Task: estimate the r2SCAN result for As$_3$Ga$_5$N$_2$ in Imm2, no. 44.
Answer: volume 17 Å³/atom

Q: What does r2SCAN-L give for AlAuCaMg in Cmc2$_1$, no. 36?
A: The density of states within about 0.2 eV of the Fermi level is 0.428 states/eV per atom.

Q: What does r2SCAN give for Mg2Hg4TeSSe4 in C2/m?
A: The lowest optical phonon at the zone centre (negative if imaginary) is -125.0 cm⁻¹.

Q: What does HSE06 give for CuMgSe$_2$ in Cm, no. 8?
A: The calculated band gap is 0.0 eV.

Task: estimate the optB86b-vdW result for Al$_2$Hf$_6$Pt in P-62m, no. 189 (ε$_{biax}$ = -3% in the (11-20) plane, all other strains zero).
Answer: calculated band gap 0.0 eV

Task: estimate the r2SCAN result for CdCu$_2$S$_2$SnTe$_2$ in C2, no. 5 (remark: doubtful: the gap is so narrow that the bands may be inverted).
Answer: hole mass (harmonic mean over directions) 0.396 m_e

Q: What does r2SCAN+rVV10 give for NiTeSe4 in P-1 (remark: without LO-TO splitting)?
A: The highest zone-center phonon is 255 cm-1.

Q: What does r2SCAN give for rock-salt CHf in Fm-3m, no. 225 (ε$_{biax}$ = +2% in the (111) plane)?
A: The calculated band gap is 0.0 eV.

Task: estimate the HISS result for BiCd$_2$O$_6$Sb in R-3, no. 148 (in the Zn$_2$BiSbO$_6$ lattice).
Answer: calculated band gap 3.9 eV

Task: estimate the MVS result for InScSe$_2$ in Amm2, no. 38.
Answer: calculated band gap 0.0 eV

Task: estimate the rVV10 result for SeTe$_7$TiZr$_3$ in Pm, no. 6.
Answer: formation energy -0.8 eV/atom

Q: What does r2SCAN give for GeO$_6$SeSr in P312, no. 149?
A: The static dielectric constant is 10.

Q: What does PBEsol give for At$_3$Ba$_4$H$_4$I in I4mm, no. 107?
A: The static dielectric constant is 10.

Task: estimate the MS-PBEl result for AgGaHfPd in F-43m, no. 216.
Answer: formation energy -0.5 eV/atom

In experiments on unstrained O2Si (phase not stated), the band gap is 8.8 eV (approximate value).
Task: estimate the HSE06 result for moganite (O$_2$Si) (ε$_{biax}$ = +3% in the (100) plane, all other strains zero).
Answer: calculated band gap 7.4 eV

Q: What does PBEsol give for antiperovskite HgMn$_3$N (remark: not the ground state)?
A: The formation energy is -0.1 eV/atom.

Task: estimate the PET-OMat-S+D3(BJ) (machine-learned potential) result for CdK$_2$Se$_4$Si in I-4, no. 82.
Answer: formation energy -0.9 eV/atom

Q: What does PET-MAD-S 1.6 (machine-learned potential) give for InGa5P6 in R3?
A: The formation energy is -0.5 eV/atom.

Task: estimate the M05 result for Mg$_2$O$_3$SZr in Cm, no. 8.
Answer: calculated band gap 4.1 eV

Q: What does vdW-DF-cx give for FeB2 in R-3m?
A: The calculated band gap is 0.0 eV.

Experiment gives Se2Ti (P-3m1) a volume of 21.80 Å³/atom (diffraction).
Q: What does LDA give for Se$_2$Ti in R3m, no. 160?
A: The volume is 20 Å³/atom.

Q: What does r2SCAN give for AsB$_4$N$_2$P in Pm, no. 6 (remark: without LO-TO splitting)?
A: The highest zone-center phonon is 1003 cm-1.

Task: estimate the PBEsol result for C$_2$CuK in P4/mmm, no. 123.
Answer: elastic constant C13 1.19 GPa, elastic constant C33 359.7 GPa, elastic constant C44 2.11 GPa and Poisson's ratio (Hill average) 0.289

Q: What does vdW-DF3-opt1 give for MgZn3S2Te2 in R3m?
A: The volume is 25 Å³/atom.

Q: What does HISS give for As$_2$BaMnOTi in Pmmm, no. 47?
A: The magnetic moment is 0.8 μB/atom.

Q: What does PBEsol give for AlIn$_3$P$_3$Sb in R3m, no. 160?
A: The hole mass (harmonic mean over directions) is 0.145 m_e, the shear modulus (Hill average) is 30.34 GPa, the Young's modulus (Hill average) is 78.43 GPa, the elastic constant C11 is 108.0 GPa, the elastic constant C12 is 41.68 GPa and the elastic constant C13 is 37.38 GPa.

Q: What does HSE06+D3(BJ) give for CCl$_2$La$_2$ in P-3m1, no. 164?
A: The electron effective mass is 0.50 m_e.

Q: What does PBEsol give for AsGaO$_4$ in Cmmm, no. 65?
A: The hole mass (harmonic mean over directions) is 1.303 m_e, the shear modulus (Hill average) is 112.1 GPa, the Young's modulus (Hill average) is 283.6 GPa, the Poisson's ratio (Hill average) is 0.265 and the longitudinal speed of sound in a polycrystal is 7.652 km/s.

Q: What does LDA give for AlGaSe$_3$ in Cc, no. 9?
A: The volume is 24 Å³/atom.

Task: estimate the r2SCAN result for Mg$_2$ScY$_3$ in P4/mmm, no. 123 (uniaxial [100] strain of -3%) (remark: without LO-TO splitting).
Answer: highest zone-center phonon 228 cm-1

Q: What does rVV10+SOC give for BaGe2Te3 in P-3m1 (remark: without LO-TO splitting)?
A: The highest zone-center phonon is 146 cm-1.

Task: estimate the r2SCAN+D4 result for KAlSiO4 in I-4.
Answer: static dielectric constant 5